First-principles data

Within GFN1-xTB (tight binding), NbSi₅C₆ (P3m1) is found to have an electronic DOS in a window of about ±0.4 eV centered on the Fermi energy of 0.297 states/eV per atom, a G_VRH of 99.67 GPa, a Young's modulus (Voigt–Reuss–Hill average) of 252.8 GPa, a C11 of 346.4 GPa, a C12 of 120.3 GPa and a C13 of 83.77 GPa. Within SCAN, BaTiIr₆Si₄ (P6/mmm) (remark: doubtful) is found to have an electronic DOS in a window of about ±0.4 eV centered on the Fermi energy of 0.539 states/eV per atom. VO₂(R) (no spin) was studied in WC, where its electronic DOS in a window of about ±0.4 eV centered on the Fermi energy equals 0.759 states/eV per atom and its energy difference E − EFM (reference initialized as FM) equals 76.22 meV per V atom. Within GGA-PBE, Nb₇Ni₆ mu phase is found to have an electronic DOS in a window of about ±0.4 eV centered on the Fermi energy of 1.046 states/eV per atom. Ti₅SSe₅Te₄ (P3m1) was studied in PBE+D3(BJ) (remark: doubtful: the average over energy may be far from the value at the Fermi level itself, and can even change the other way), where its electronic DOS in a window of about ±0.4 eV centered on the Fermi energy equals 0.436 states/eV per atom. Within GGA-PBEsol, PdNiSi₂ (Pmm2) is found to have an electronic DOS in a window of about ±0.4 eV centered on the Fermi energy of 0.280 states/eV per atom. TiTaW₂Co₁₂ (Amm2) (-1.5% biaxial strain in the (001) plane) was studied in GGA-PBEsol, where its electronic DOS in a window of about ±0.4 eV centered on the Fermi energy equals 0.948 states/eV per atom and its mean in-plane normal stress in the tension-positive convention equals -9.200 GPa. Within GGA-PBEsol, Mn₂O₃ (Cmcm) is found to have an electronic DOS in a window of about ±0.4 eV centered on the Fermi energy of 0.493 states/eV per atom, a spin polarization ratio near the Fermi energy of 29.75 %, a largest atomic spin magnetic moment of 3.091 Bohr magnetons and a relative total energy (Ia-3 phase taken as zero) of 188.8 meV/atom. In experiments on Mn2O3 (Pbca), the ordered moment is 3.1 μB (for Mn, 2 K, neutron powder diffraction).